{"formula": "cubic ZrNiCuAl", "sg": "#216", "xc": "PBEsol+DMFT", "max. long-lived d moment (PM state) [μ_B]": 0.059, "largest instantaneous d-shell magnetic moment [μ_B]": 1.013, "quasiparticle mass enhancement factor m*/m_b": 1.133}
{"formula": "rhombohedral Ca₂Pd₃Ge", "sg": "#166", "xc": "DFT-r2SCAN", "volume per atom [Å³ per atom]": 18.7}
{"formula": "Co3Al", "sg": "I4/mmm", "xc": "HSEsol", "mean density of states in a window of roughly ±0.4 eV centred on E_F [states/eV per atom]": 0.344, "electron spin polarization in an energy window around E_F [%]": -32.19, "largest single-site spin moment (m_max) [μ_B]": 2.284}
{"formula": "orthorhombic BaSrAg₂PAs", "sg": "#44", "xc": "DFT-HSE06", "calculated VBM–CBM gap [eV]": 0.68}
{"formula": "tetragonal TaIr₂Cu", "sg": "#139", "xc": "DFT-r2SCAN", "remark": "without LO-TO splitting", "highest Γ-point phonon frequency [cm^-1]": 204}
{"formula": "hexagonal AgCuAl₂O₄", "sg": "#187", "case": "-1.2% biaxial strain in the (0001) plane", "xc": "PBEsol+D3(BJ)", "calculated VBM–CBM gap [eV]": 0.97}
{"formula": "rhombohedral NaSrCaInBr₆", "sg": "#146", "xc": "HSE03+SOC", "frequency of the lowest Γ-point optical mode (negative values denote imaginary frequencies) [cm^-1]": 40.93}
{"formula": "triclinic MgTl₂SeSTe₂", "sg": "#1", "xc": "r²SCAN+SOC", "calculated VBM–CBM gap [eV]": 0.66}
{"formula": "TiGa2Al", "sg": "I-4m2", "case": "on the lattice of ZrGa2Al", "xc": "DFT-r2SCAN", "mean density of states in a window of roughly ±0.2 eV centred on E_F [states/eV per atom]": 0.372, "⟨v_F⟩ [10⁵ m/s]": 5.679, "Drude plasma energy ħω_p averaged over directions [eV]": 4.464, "basal-plane Drude plasma energy ħω_p [eV]": 4.637, "c-axis Drude plasma frequency [eV]": 4.096, "ρ_0λ averaged over transport directions [10⁻¹⁶ Ω m²]": 15.43}
{"formula": "orthorhombic AlIn₂N₃", "sg": "#44", "xc": "DFT (LDA)", "calculated min. direct gap [eV]": 0.805}
{"formula": "hexagonal BaAu₂", "sg": "#191", "xc": "PET-OMAD-S (machine-learned potential)", "frequency of the lowest Γ-point optical mode (negative values denote imaginary frequencies) [cm^-1]": 54.06}
{"formula": "tetragonal K₂AlGaTe₄", "sg": "#121", "xc": "SevenNet-0 (machine-learned potential)", "ΔE_f [eV per atom]": -0.77}
{"formula": "monoclinic BaSrMo₂O₈", "sg": "#6", "case": "-1.6% biaxial strain in the (100) plane", "experimental value": "BaSrMo2O8 (alloy, I41/a): band gap = 4.71 eV (nanostructure, UV-visible absorption)", "xc": "DFT-HSE06", "calculated min. direct gap [eV]": 5.711, "energy relative to the unstrained structure [meV per atom]": 1.211, "mean in-plane stress σ_∥ (positive = tensile) [GPa]": -0.707}
{"formula": "rhombohedral potassium azide (KN₃)", "sg": "#166", "case": "+2.25% shear strain between [1-100] and [11-20]", "xc": "DFT-HSE06", "calculated min. direct gap [eV]": 5.713}
{"formula": "tetragonal V₅Fe", "sg": "#123", "xc": "DFT-r2SCAN", "volume per atom [Å³ per atom]": 12.6}
{"formula": "tetragonal Sc₃Ru₂Au", "sg": "#123", "xc": "vdW-DF2", "mean density of states in a window of roughly ±0.4 eV centred on E_F [states/eV per atom]": 0.453}
{"formula": "orthorhombic K₅H₄Cl", "sg": "#71", "case": "on the lattice of Rb5H4Cl", "xc": "DFT-PBEsol", "frequency of the lowest Γ-point optical mode (negative values denote imaginary frequencies) [cm^-1]": 32.87, "mean electronic dielectric constant ε_∞": 2.631, "long-wavelength refractive index n_∞ averaged over polarisation directions": 1.622}
{"formula": "rhombohedral ordered InP₀.₂Sb₀.₈", "sg": "#160", "case": "+3% biaxial strain in the (0001) plane", "xc": "DFT-r2SCAN", "volume per atom [Å³ per atom]": 34.7}
{"formula": "tetragonal AgCuPS₄", "sg": "#82", "xc": "DFT-PBEsol", "frequency of the lowest Γ-point optical mode (negative values denote imaginary frequencies) [cm^-1]": 53.45}
{"formula": "C54 TiSi2", "sg": "Fddd", "xc": "DFT-r2SCAN", "frequency of the lowest Γ-point optical mode (negative values denote imaginary frequencies) [cm^-1]": 197.1}
{"formula": "SrAu2Sn2", "sg": "I4/mmm", "xc": "DFT-r2SCAN", "density [g/cm3]": 9.425, "mean NN distance [Å]": 2.920, "unit-cell edge length a [Å]": 4.600, "c-axis length [Å]": 11.97, "average of the 4 shortest interatomic distances from the Sn site [Å]": 2.823}
{"formula": "K2MgSnS4", "sg": "I-42m", "xc": "DFT (LDA)", "remark": "doubtful: it includes the strain energy of another functional's geometry", "ΔE_f [eV per atom]": -1.15}
{"formula": "tetragonal Ag₄IrCu", "sg": "#97", "xc": "DFT-PBEsol", "volume per atom [Å³ per atom]": 16.4}
{"formula": "trigonal Nb₂Ru", "sg": "#164", "xc": "DFT-HSE06", "bulk modulus B [GPa]": 240}